DFT results

With PBE, we obtain for a (010)-oriented surface of ordered Ta0.5Nb0.5As0.5P0.5 (Imm2) (6.8-Å-thick slab) a specific surface energy of 2.39 J/m2.

With HSE06@PBE, we obtain for the V_Te⁰ defect (next to 6 Sb) in a sheet of GeSb2Te4 (periodic cell with 28 atoms) (remark: doubtful: the step to a band edge, which was taken from another method's bands, may not hold here) an electron affinity of 4.38 eV.

With PBEsol, we obtain for the (100) surface of tetragonal SrTiO3 (I4/mcm) (11.0 Å film) a calculated bandgap energy of 2.55 eV. Experimentally, bulk SrTiO3 (perovskite, I4/mcm) has a band gap of 3.22 eV (single crystal, 8 K, photoluminescence).

With r2SCAN, we obtain for the V_Si⁰ defect in ordered Sn0.5Si0.5C (P-4m2) (32 atoms per supercell, pure elements as reference) a defect formation energy of 7.27 eV.

Calculations on a (100)-oriented surface of monoclinic AlGaO3 (6.0-Å-thick slab) with LDA yield an electron affinity of 4.56 eV.

With PBE, we obtain for a neutral C interstitial in A15 Zr3Au (Pm-3n) (32-atom cell) a DOS within ~0.4 eV of EF of 0.966 states/eV per atom.

Calculations on HfTi3O8 (P2/m) with PBEsol yield a cell length a of 4.639 Å, a cell length b of 3.019 Å and a unit cell dimension c of 9.287 Å.

Calculations on a two-dimensional (2D) nanosheet of BAs (P63/mmc) (3 ML) with vdW-DF-cx yield an electron affinity of 5.05 eV.